First-principles data

According to DFT-PBEsol, Ag₂CuAl (P3m1, No. 156) (uniaxial [112̄0] strain of -1.6%) has an atomic volume of 14.9 Å^3/atom. According to PET-OMat-S (machine-learned potential), Si₃C (R3m, No. 160) (at a pressure of 15 GPa) has an atomic volume of 12.8 Å^3/atom. At the PET-OMat-S+D3(BJ) (machine-learned potential) level, ordered Hf₀.₅Zr₀.₅O₂ (P2₁/m, No. 11) (-1.6% equibiaxial strain in (001)) shows an atomic volume of 10.9 Å^3/atom. At the DFT (LDA) level, Cs₂Al₂SO₃ (R3̄m, No. 166) shows an atomic volume of 19.6 Å^3/atom. Experiment gives unstrained LaCu2In (Fm-3m) a volume of 20.14 Å³/atom (diffraction). At the PET-OMat-S (machine-learned potential) level, LaCu₂In (Fm3̄m, No. 225) (uniaxial [111] strain of -4.5%) shows an atomic volume of 20.0 Å^3/atom. According to DFT-PBEsol, AgScO₂ (P6₃/mmc, No. 194) has an atomic volume of 13.6 Å^3/atom. As measured, YRh (Pm-3m) has a volume of 19.77 Å³/atom (diffraction). At the SCAN level, CsCl-type YRh shows an atomic volume of 19.8 Å^3/atom. At the PBEsol+D3(BJ) level, In3PAsSb (P3m1) shows an atomic volume of 28.2 Å^3/atom. According to DFT-r2SCAN, rock-salt BaO (Fm-3m) has an atomic volume of 21.6 Å^3/atom. Experiment gives CdTe (F-43m) a volume of 34.01 Å³/atom (diffraction). According to DFT (LDA), CdTe has an atomic volume of 32.8 Å^3/atom. According to DFT (LDA), Pb₂TiVS₆ (Pmm2, No. 25) (+1.6% equibiaxial strain in (001)) has an atomic volume of 21.0 Å^3/atom. When unstrained LiCrS2 (P-3m1) is measured, the volume is 15.57 Å³/atom (diffraction). At the MACE-MPA-0 (machine-learned potential) level, LiCrS₂ (C2/m, No. 12) (uniaxial [001] strain of -0.5%) shows an atomic volume of 16.0 Å^3/atom. As measured, unstrained CuGaO2 (R-3m) has a volume of 11.32 Å³/atom (diffraction). At the PET-OMAD-S (machine-learned potential) level, 2H-CuGaO₂ (+0.5% equibiaxial strain in (112̄0)) shows an atomic volume of 11.0 Å^3/atom. At the PET-OMat-S (machine-learned potential) level, ordered Sn₀.₂₅Si₀.₇₅ (P4̄m2, No. 115) (uniaxial [110] strain of +0.75%) shows an atomic volume of 23.9 Å^3/atom. According to r²SCAN+D3(BJ), Cd3Br4Cl2 (P-1) has an atomic volume of 27.7 Å^3/atom. According to DFT-r2SCAN, ZrNb₅N₆ (Cmmm, No. 65) has an atomic volume of 11.0 Å^3/atom. Experimentally, unstrained Se (P3121) has a volume of 27.26 Å³/atom (diffraction). At the PBE+D3(BJ) level, Se (P3₁21, No. 152) (+1.5% equibiaxial strain in (0001)) shows an atomic volume of 25.0 Å^3/atom. Experiment gives unstrained Nb (Im-3m) a volume of 18.07 Å³/atom (diffraction). At the r²SCAN+SOC level, Nb (+1.5% equibiaxial strain in (001)) shows an atomic volume of 18.2 Å^3/atom. At the SevenNet-l3i5 (machine-learned potential) level, HfTaCSi (R3m, No. 160) shows an atomic volume of 14.8 Å^3/atom. According to PET-OMAD-S+D3(BJ) (machine-learned potential), In₂Ga₂Se₃Te (Cm, No. 8) has an atomic volume of 26.3 Å^3/atom. According to PBE+U, Cr₇PtO₁₂ (R3̄, No. 148) has an atomic volume of 10.1 Å^3/atom. When TiN (Fm-3m) is measured, the volume is 9.49 Å³/atom (diffraction). According to DFT-r2SCAN, TiN has an atomic volume of 9.5 Å^3/atom. At the DFT-PBEsol level, Zn3InGaO6 (R3m) (+3.6% uniaxial strain along [1-100]) shows an atomic volume of 11.9 Å^3/atom. In experiments on unstrained Ta2O5 (Pmmm), the volume is 12.73 Å³/atom (diffraction). At the PET-MAD-S 1.6 (machine-learned potential) level, Ta₂O₅ (Pmmn, No. 59) (+1.5% equibiaxial strain in (001)) shows an atomic volume of 14.2 Å^3/atom. When unstrained CsCu2Br3 (Cmcm) is measured, the volume is 29.52 Å³/atom (diffraction). At the DFT-PBEsol level, CsCu₂Br₃ (Cmcm, No. 63) (uniaxial [010] strain of -0.5%) shows an atomic volume of 28.0 Å^3/atom. According to rev-vdW-DF2, YGe₂SbTe₅ (P3m1, No. 156) (-0.75% equibiaxial strain in (0001)) has an atomic volume of 30.0 Å^3/atom. According to DFT-r2SCAN, WTi₃Si₃Ge (Pm, No. 6) (+1.2% equibiaxial strain in (001)) has an atomic volume of 15.3 Å^3/atom. According to DFT-PBE, Dy₃CoGaSe₇ (P6₃, No. 173) has an atomic volume of 23.2 Å^3/atom. At the EAM (force field) level, Ta₂CuNiAl₈ (P4/mmm, No. 123) shows an atomic volume of 20.7 Å^3/atom. Experimentally, PbCl2 (Pnma) has a volume of 25.91 Å³/atom (diffraction). At the DFT (LDA) level, PbCl2 (P3m1) shows an atomic volume of 28.3 Å^3/atom. In the lab, unstrained SnO2 (P42/mnm) shows a volume of 11.92 Å³/atom (diffraction). According to PET-OMAD-S (machine-learned potential), SnO₂ (C2, No. 5) (-1% equibiaxial strain in (001)) has an atomic volume of 26.4 Å^3/atom. According to rigid-ion Morse (force field), ordered Ge₀.₅Si₀.₅O₂ (P3̄m1, No. 164) has an atomic volume of 18.9 Å^3/atom.